Calculated properties

Experiment gives TiReSi (P-62m) a = 6.787, c = 3.223 Å.
Task: estimate the DFT-PBEsol result for TiReSi (P-62m).
Answer: lattice constant a 6.758 Å, lattice constant c 3.206 Å, density 10.30 g/cm³, mean distance to the nearest neighbour 2.494 Å and shortest distance between two atoms 2.392 Å

As measured, MgGeN2 (Pna21) has a = 5.494, b = 6.611, c = 5.166 Å (wurtzite-derived orthorhombic, powder, on the paper's own axes).
Q: What does DFT (LDA) give for wurtzite-derived MgGeN2?
A: The lattice constant a is 5.460 Å, the lattice constant b is 6.565 Å and the lattice constant c is 5.135 Å.

Task: estimate the r²SCAN+rVV10 result for a Se atom occupying an I lattice site (site 3 of 6) in 6H-PbI2 (1 in 24).
Answer: lattice constant a 4.517 Å, lattice constant c 21.24 Å, mean distance from the doped site to its 3 nearest neighbours 2.910 Å and change in volume per atom -1.661 %

Q: What does DFT-PBEsol give for an In atom occupying a Si lattice site in HfSiC2 (R3m) (1 in 7)?
A: The lattice constant a is 3.335 Å, the lattice constant c is 16.70 Å, the mean distance from the doped site to its 4 nearest neighbours is 2.287 Å and the change in volume per atom is 2.697 %.

Task: estimate the DFT-PBEsol result for Ga substituting for Cd in Cd2AsP3 (C2) (1 in 8).
Answer: lattice constant a 9.001 Å, lattice constant b 7.515 Å, lattice constant c 4.515 Å, mean distance from the doped site to its 4 nearest neighbours 2.542 Å and change in volume per atom -0.870 %

Task: estimate the DFT-PBEsol result for a (11-20) film of ZrWC2 (about 9 Å thick (on the ordered crystal's own axes)).
Answer: lattice constant a 5.363 Å, lattice constant b 5.391 Å, mean distance to the nearest neighbour 2.133 Å and height between the outermost atoms 7.960 Å

Task: estimate the DFT-PBE result for WTiSi2 (P-6m2).
Answer: lattice constant a 2.962 Å and lattice constant c 7.890 Å

Task: estimate the DFT-r2SCAN result for K2SbNbO6 (Pmm2).
Answer: lattice constant a 3.978 Å, lattice constant b 7.931 Å and lattice constant c 4.009 Å

Q: What does DFT-r2SCAN give for a Hg atom occupying an Au lattice site in Li2AuCd (Fm-3m) (25% Hg)?
A: The lattice constant a is 6.376 Å, the mean distance from the doped site to its 8 nearest neighbours is 2.805 Å and the change in volume per atom is 2.486 %.

As measured, MgO (Fm-3m) has a = 4.211 Å (periclase, powder, from sulfate calcined at 1200-1500 C, 30 nm crystallites) and a density of 3.6 g/cm³ (periclase, 298 K).
Q: What does DFT-PBE give for MgO (Fm-3m)?
A: The lattice constant a is 4.247 Å, the density is 3.495 g/cm³, the mean distance to the nearest neighbour is 2.123 Å and the mean distance from Mg to its 6 nearest neighbours is 2.123 Å.

Q: What does DFT-PBEsol give for a substitutional P atom in diamond cubic Si (1 in 54)?
A: The lattice constant a is 5.426 Å, the mean distance from the doped site to its 4 nearest neighbours is 2.345 Å and the change in volume per atom is -0.492 %.

Q: What does DFT-PBE give for HfNbW2C3 (R3m)?
A: The lattice constant a is 3.141 Å, the lattice constant c is 30.32 Å, the density is 12.98 g/cm³, the mean distance to the nearest neighbour is 2.171 Å and the shortest distance between two atoms is 2.074 Å.

Task: estimate the DFT-PBEsol result for In4P3As (R3m).
Answer: lattice constant a 4.195 Å and lattice constant c 41.08 Å

Task: estimate the DFT-r2SCAN result for Ga2PAs (Pm).
Answer: lattice constant a 6.810 Å, lattice constant b 3.931 Å and lattice constant c 9.617 Å

Q: What does rev-vdW-DF2 give for an As atom occupying a Te lattice site (next to 3 W) in TaWTe4 (P-6m2) (1 in 16)?
A: The lattice constant a is 3.599 Å, the lattice constant c is 13.75 Å, the mean distance from the doped site to its 3 nearest neighbours is 2.562 Å and the change in volume per atom is -1.884 %.

Q: What does DFT-PBEsol give for C substituting for N in GaAlNAs (P3m1) (1 in 9)?
A: The lattice constant a is 3.501 Å, the lattice constant c is 6.040 Å, the mean distance from the doped site to its 4 nearest neighbours is 2.032 Å and the change in volume per atom is -0.298 %.

Q: What does DFT-PBEsol give for Li2ScBiS4 (C2/m)?
A: The lattice constant a is 12.33 Å, the lattice constant b is 3.776 Å, the lattice constant c is 6.675 Å, the density is 4.298 g/cm³, the mean distance to the nearest neighbour is 2.618 Å and the mean distance from Bi to its 6 nearest neighbours is 2.763 Å.

Task: estimate the DFT-PBEsol result for a B atom occupying a Si lattice site in GeSi2C2Sn (Cm) (1 in 10).
Answer: lattice constant a 5.915 Å, lattice constant b 11.18 Å, lattice constant c 3.076 Å, mean distance from the doped site to its 3 nearest neighbours 1.601 Å and change in volume per atom -1.288 %

Q: What does DFT-PBE give for Cs3La3Si2I4 (Cc)?
A: The lattice constant a is 10.24 Å, the lattice constant b is 14.53 Å and the lattice constant c is 15.59 Å.

Task: estimate the DFT-PBE result for Pt4Si3Ge (Pm) (under -3% of biaxial strain in the (001) plane (on the ordered crystal's own axes)).
Answer: lattice constant a 5.538 Å, lattice constant b 3.539 Å and lattice constant c 6.250 Å

Task: estimate the DFT-PBEsol result for SnGe3 (P-4m2).
Answer: lattice constant a 4.168 Å and lattice constant c 5.918 Å

Q: What does DFT-PBEsol give for Cu4OS (P-43m)?
A: The lattice constant a is 4.541 Å, the density is 5.361 g/cm³, the mean distance to the nearest neighbour is 1.880 Å and the shortest distance between two atoms is 1.837 Å.

Q: What does DFT-PBE give for a Nb atom occupying a Cr lattice site in B1 CrC (1 in 16)?
A: The lattice constant a is 4.134 Å, the mean distance from the doped site to its 6 nearest neighbours is 2.142 Å and the change in volume per atom is 2.356 %.

Task: estimate the DFT-PBEsol result for a Br atom occupying a Te lattice site in PdTe2 (P-3m1) (under +0.8% of biaxial strain in the (0001) plane, 1 in 18).
Answer: lattice constant a 4.072 Å, lattice constant c 5.019 Å and change in volume per atom 0.271 %

Q: What does DFT-PBEsol give for a Mn atom occupying a Ni lattice site in CoNiSi4 (R-3m) (1 in 4)?
A: The lattice constant a is 3.776 Å, the lattice constant c is 18.51 Å, the mean distance from the doped site to its 8 nearest neighbours is 2.305 Å and the change in volume per atom is 0.357 %.

Q: What does PBE+D3(BJ) give for I substituting for Te (site 4 of 6) in BiSbGa2Te6 (P1) (1 in 18)?
A: The lattice constant a is 4.312 Å, the lattice constant b is 7.135 Å, the lattice constant c is 10.71 Å, the mean distance from the doped site to its 3 nearest neighbours is 3.335 Å and the change in volume per atom is -3.535 %.

Q: What does PBE+D3(BJ) give for Cu2ClBr (P4_2cm)?
A: The lattice constant a is 3.877 Å and the lattice constant c is 11.96 Å.

Q: What does DFT-PBEsol give for SnGe2S3 (P3m1)?
A: The lattice constant a is 3.848 Å and the lattice constant c is 9.694 Å.

Q: What does DFT-PBEsol give for HfZrSi2O8 (I-4m2)?
A: The lattice constant a is 6.608 Å and the lattice constant c is 5.986 Å.

Task: estimate the DFT-PBE result for a (0001) film of In (about 14 Å thick).
Answer: lattice constant a 3.353 Å, mean distance to the nearest neighbour 3.353 Å and height between the outermost atoms 11.25 Å

Task: estimate the PBE+D3(BJ) result for S substituting for Se in Ga4Te3Se (P3m1) (1 in 4).
Answer: lattice constant a 4.005 Å, lattice constant c 16.40 Å, mean distance from the doped site to its 3 nearest neighbours 2.450 Å and change in volume per atom -0.647 %

Experiment gives LiNbO3 (R3c) a = 5.149, c = 13.862 Å (ferroelectric rhombohedral, hexagonal setting, X-ray powder diffraction) and a density of 4.63 g/cm³ (single crystal).
Q: What does DFT-PBE give for rhombohedral LiNbO3 (R3c)?
A: The lattice constant a is 5.183 Å, the lattice constant c is 14.00 Å, the density is 4.524 g/cm³, the mean distance to the nearest neighbour is 1.923 Å and the mean distance from Nb to its 3 nearest neighbours is 1.884 Å.